Simulation summary

- RhNb$_2$Hf$_2$ (space group I4/mmm, No. 139): PBEsol bulk modulus 169 GPa
- GaSr$_3$Ge$_3$ (space group C2/m, No. 12): r2SCAN+rVV10 bulk modulus 44 GPa
- α-AlF3 (space group R-3c): r2SCAN bulk modulus 47 GPa; vs lab value: bulk modulus 53.06 GPa (powder, 295 K, diamond-anvil X-ray diffraction)
- BiCo$_8$O$_{16}$P$_3$F$_4$ (space group P1, No. 1): r2SCAN+U bulk modulus 114 GPa
- Fe$_3$Mn$_3$Si$_2$ (space group R3m, No. 160): r2SCAN bulk modulus 138 GPa
- Nb$_3$Te$_2$ (space group C2/m, No. 12): r2SCAN+rVV10 bulk modulus 102 GPa
- Li$_2$Cs$_2$P$_2$Se$_6$ (space group C2/m, No. 12): r2SCAN bulk modulus 11 GPa
- K$_2$P$_3$ (space group Fddd, No. 70): r2SCAN bulk modulus 19 GPa
- ZnAuTi$_6$ (space group Pm$\bar{3}$, No. 200): r2SCAN bulk modulus 129 GPa
- lanthanum silver oxysulfide (space group P4/nmm, No. 129): r2SCAN+rVV10 bulk modulus 84 GPa
- Ti3Re2Au (space group P4/mmm): r2SCAN bulk modulus 205 GPa
- RuHf$_7$Cr$_8$F$_{48}$ (space group P$\bar{1}$, No. 2): r2SCAN+U bulk modulus 14 GPa
- cubic spinel cobalt ferrite: r2SCAN+U bulk modulus 183 GPa; vs lab value: bulk modulus 179.4 GPa (inverse spinel, 298 K, reciprocal of compressibility)
- Nb$_4$ScC$_4$ (space group I4/m, No. 87): r2SCAN bulk modulus 225 GPa
- VMn$_8$Y$_7$Te$_8$O$_{48}$ (space group P$\bar{1}$, No. 2): r2SCAN+U bulk modulus 151 GPa
- BaMgF4 (space group Cmc21): r2SCAN bulk modulus 61 GPa; vs lab value: bulk modulus 60.65 GPa (orthorhombic, 293 K, adiabatic, Hill average of measured single-crystal constants, ultrasonic pulse)
- Ti3Zn2In2 (space group Cmmm): r2SCAN bulk modulus 103 GPa
- Ni$_4$SrO$_8$ (space group R$\bar{3}$m, No. 166): r2SCAN+U+rVV10 bulk modulus 105 GPa
- Ta$_3$Bi$_7$O$_{18}$ (space group P1, No. 1): r2SCAN bulk modulus 83 GPa
- GaSm$_2$Ge (space group P2$_1$/m, No. 11): r2SCAN bulk modulus 75 GPa
- IrTi$_{15}$S$_{32}$ (space group R3m, No. 160): r2SCAN bulk modulus 54 GPa
- α-NaFeO2-type BiKSe$_2$: r2SCAN+rVV10 bulk modulus 38 GPa
- Hg$_2$Mg$_3$Se$_5$ (space group I$\bar{4}$m2, No. 119): r2SCAN bulk modulus 50 GPa
- IrBaSi (space group P4/nmm, No. 129): r2SCAN+rVV10 bulk modulus 38 GPa